{"compound": "trigonal Al₃BN₄", "space_group": "P3m1, #156", "method": "DFT-PBE", "remark": "without LO-TO splitting", "highest zone-center phonon [cm⁻¹]": 1085}
{"compound": "L10 PtZn", "system": "under biaxial strain of -3.6% in the (001) plane, other dimensions fixed", "method": "DFT-PBE", "remark": "without LO-TO splitting", "highest zone-center phonon [cm⁻¹]": 230}
{"compound": "trigonal Cu₂GaO₄Sc", "space_group": "P3̄m1, #164", "method": "DFT-r2SCAN", "remark": "without LO-TO splitting", "highest zone-center phonon [cm⁻¹]": 753}
{"compound": "cubic NSc", "system": "under biaxial strain of +3% in the (001) plane", "method": "DFT-PBEsol", "remark": "without LO-TO splitting", "highest zone-center phonon [cm⁻¹]": 357, "measured": "NSc (Fm-3m): highest zone-centre phonon 340.7 cm⁻¹ (film, spectroscopic ellipsometry)"}
{"compound": "orthorhombic AlMo", "space_group": "Cmmm, #65", "system": "+4.5% [100] uniaxial strain, lateral dimensions fixed", "method": "DFT-r2SCAN", "remark": "without LO-TO splitting", "highest zone-center phonon [cm⁻¹]": 338}
{"compound": "In5ScN6", "space_group": "P31m", "method": "GFN1-xTB (tight binding)", "remark": "without LO-TO splitting", "highest zone-center phonon [cm⁻¹]": 543}
{"compound": "tetragonal BaCuFSe", "space_group": "P4/nmm, #129", "method": "DFT (LDA)", "remark": "without LO-TO splitting", "highest zone-center phonon [cm⁻¹]": 286}
{"compound": "monoclinic NiPd₂PtSi₄", "space_group": "Pm, #6", "method": "PET-OMat-S (machine-learned potential)", "remark": "without LO-TO splitting", "highest zone-center phonon [cm⁻¹]": 395}
{"compound": "hexagonal diamond Si", "method": "GFN1-xTB (tight binding)", "remark": "without LO-TO splitting", "highest zone-center phonon [cm⁻¹]": 439, "measured": "highest zone-centre phonon 516 cm⁻¹ (4-layer polytype, powder, Raman at room temperature)"}
{"compound": "stishovite (O₂Si)", "system": "[110] axis strained uniaxially by -2.4%", "method": "DFT-PBEsol", "remark": "without LO-TO splitting", "highest zone-center phonon [cm⁻¹]": 959, "measured": "unstrained O2Si (P42/mnm): highest zone-centre phonon 966.2 cm⁻¹ (Raman)"}
{"compound": "C40 CrSi₂", "system": "[0001] axis strained uniaxially by +2.4%", "method": "DFT-PBEsol", "remark": "without LO-TO splitting", "highest zone-center phonon [cm⁻¹]": 468, "measured": "unstrained CrSi2 (P6422): highest zone-centre phonon 456 cm⁻¹ (single crystal, 295 K, circularly polarised Raman)"}
{"compound": "cubic HfPtSi", "space_group": "F4̄3m, #216", "system": "in the unit cell of HfNiSi", "method": "SevenNet-l3i5 (machine-learned potential)", "remark": "without LO-TO splitting", "highest zone-center phonon [cm⁻¹]": 337}